{"formula": "Rb2CrBr4", "sg": "I4/mmm, no. 139", "xc": "r2SCAN+rVV10", "net magnetic moment μ [μ_B/atom]": 0.57}
{"formula": "LaPtCuGa", "sg": "R3m, no. 160", "xc": "r2SCAN+rVV10", "near-Fermi-level density of states (DOS, window half-width ≈ 0.2 eV) [states/eV per atom]": 0.540, "mean magnitude of the group velocity on the Fermi surface [10⁵ m/s]": 5.374}
{"formula": "Mg5ZnO6", "sg": "R32, no. 155", "case": "-1% biaxial strain parallel to (0001)", "xc": "rigid-ion Morse (force field)", "E_strained − E_unstrained [meV per atom]": 1.951, "half-trace of the in-plane stress tensor (compression negative) [GPa]": -2.857}
{"formula": "HfSc3Ga4Sb4", "sg": "I4mm", "xc": "GGA-PBEsol", "average volume per atom [Å3/atom]": 21.2}
{"formula": "Rb4SiCN4", "sg": "C2/m, no. 12", "xc": "LDA", "calculated band gap Eg [eV]": 1.04}
{"formula": "Co2FeSi", "sg": "Fm-3m", "case": "-2.4% uniaxial strain along [001]", "xc": "HSE06", "calculated band gap Eg [eV]": 0.00}
{"formula": "Sn2Ge2STe3", "sg": "R3m, no. 160", "xc": "r²SCAN", "formation energy per atom [eV/atom]": -0.16}
{"formula": "ordered Rb0.5Li0.5Cl", "sg": "Cmcm, no. 63", "xc": "GGA-PBEsol", "average volume per atom [Å3/atom]": 26.1}
{"formula": "ordered Hf0.5Ti0.5Au", "sg": "P4mm, no. 99", "xc": "TPSS", "formation energy per atom [eV/atom]": -0.49}
{"formula": "InGa3AsSb3", "sg": "Cm", "case": "at 6 GPa", "xc": "r²SCAN", "maximum distance from Ga to its first-shell neighbors [Å]": 2.860, "dilatation ΔV/V [%]": -8.294}
{"formula": "Al2SeS", "sg": "R3m", "case": "on the lattice of Ga2SeS", "xc": "DD-RSH-CAM", "calculated band gap Eg [eV]": 2.12}
{"formula": "SrPb2SnO", "sg": "P4/mmm, no. 123", "xc": "r²SCAN", "average volume per atom [Å3/atom]": 25.7}
{"formula": "Li2TiO3", "sg": "Imm2, no. 44", "xc": "r²SCAN", "average volume per atom [Å3/atom]": 8.6, "measured": "Li2TiO3 (C2/c): volume 8.86 Å³/atom (diffraction)"}
{"formula": "Mg5S2Se2Te", "sg": "R3m, no. 160", "xc": "GGA-PBEsol", "remark": "without LO-TO splitting", "top zone-centre optical mode [cm⁻¹]": 383}
{"formula": "Si2CSn", "sg": "Fmm2, no. 42", "case": "+1.5% biaxial strain parallel to (010)", "xc": "GGA-PBEsol", "remark": "without LO-TO splitting", "top zone-centre optical mode [cm⁻¹]": 674}
{"formula": "FeTaO4", "sg": "I-4m2, no. 119", "case": "-2.4% biaxial strain parallel to (001)", "xc": "r²SCAN", "average volume per atom [Å3/atom]": 12.1}